Calculated properties

According to r²SCAN, monoclinic MnTaO₂N in Cc has a maximum magnetic moment on an individual atom of 4.02 μB, a magnetisation μ0M of 0.00 T and a magnetic energy difference ΔE = E_other − EFM (lowest-energy other order) of -62 meV per magnetic atom. At the r²SCAN level, KCuMnSe2 in I-4m2 shows a maximum magnetic moment on an individual atom of 4.09 μB, a magnetisation μ0M of 0.00 T and a magnetic energy difference ΔE = E_other − EFM (lowest-energy other order) of -129 meV per magnetic atom. According to r2SCAN+U, tetragonal FeAsO₄ in I4₁md has a maximum magnetic moment on an individual atom of 3.95 μB, a magnetisation μ0M of 0.00 T and a magnetic energy difference ΔE = E_other − EFM (lowest-energy other order) of -91 meV per magnetic atom. Measurements on FeAsO4 (P21/c) find an ordered moment of 4.01 μB (for Fe, 4.2 K, time-of-flight neutron powder diffraction). According to r2SCAN+U, triclinic Rb₂NiO₃ in P1̄ has a maximum magnetic moment on an individual atom of 1.93 μB, a magnetisation μ0M of 0.00 T and a magnetic energy difference ΔE = E_other − EFM (lowest-energy other order) of -2 meV per magnetic atom. At the PBE level, cubic VOF in P2₁3 shows a maximum magnetic moment on an individual atom of 1.56 μB, a magnetisation μ0M of 0.77 T, a magnitude of the spin polarization at the Fermi level of 100 % and a magnetic energy difference ΔE = E_other − EFM (lowest-energy other order) of 105 meV per magnetic atom. According to r²SCAN, rhombohedral Bi₂Mn₂S₅ in R3̄m has a maximum magnetic moment on an individual atom of 4.05 μB, a magnetisation μ0M of 0.00 T and a magnetic energy difference ΔE = E_other − EFM (lowest-energy other order) of -262.8 meV per magnetic atom. According to PBE, orthorhombic FeTa₃O₂ in Cmcm has a maximum magnetic moment on an individual atom of 2.13 μB, a magnetisation μ0M of 0.00 T, a magnitude of the spin polarization at the Fermi level of 0.0 % and a magnetic energy difference ΔE = E_other − EFM (lowest-energy other order) of -1 meV per magnetic atom. At the r2SCAN+U level, Co4O5 in C2/m shows a maximum magnetic moment on an individual atom of 2.70 μB and a magnetisation μ0M of 0.00 T. At the PBE level, tetragonal ThCrSi in P4/nmm shows a maximum magnetic moment on an individual atom of 2.13 μB, a magnetisation μ0M of 0.00 T, a magnitude of the spin polarization at the Fermi level of 0.0 % and a magnetic energy difference ΔE = E_other − EFM (lowest-energy other order) of -61 meV per magnetic atom. According to r²SCAN, rhombohedral AgFeF₄ in R3 has a maximum magnetic moment on an individual atom of 3.96 μB, a magnetisation μ0M of 0.00 T and a magnetic energy difference ΔE = E_other − EFM (lowest-energy other order) of -103.8 meV per magnetic atom. At the r2SCAN+U level, MgFe2F7 in P-1 shows a maximum magnetic moment on an individual atom of 4.06 μB, a magnetisation μ0M of 0.40 T and a magnetic energy difference ΔE = E_other − EFM (lowest-energy other order) of -44 meV per magnetic atom. According to r²SCAN, bilayer Ruddlesden-Popper Sr₃Mo₂O₇ has a maximum magnetic moment on an individual atom of 0.87 μB, a magnetisation μ0M of 0.01 T, a magnitude of the spin polarization at the Fermi level of 26 % and a magnetic energy difference ΔE = E_other − EFM (lowest-energy other order) of -136 meV per magnetic atom.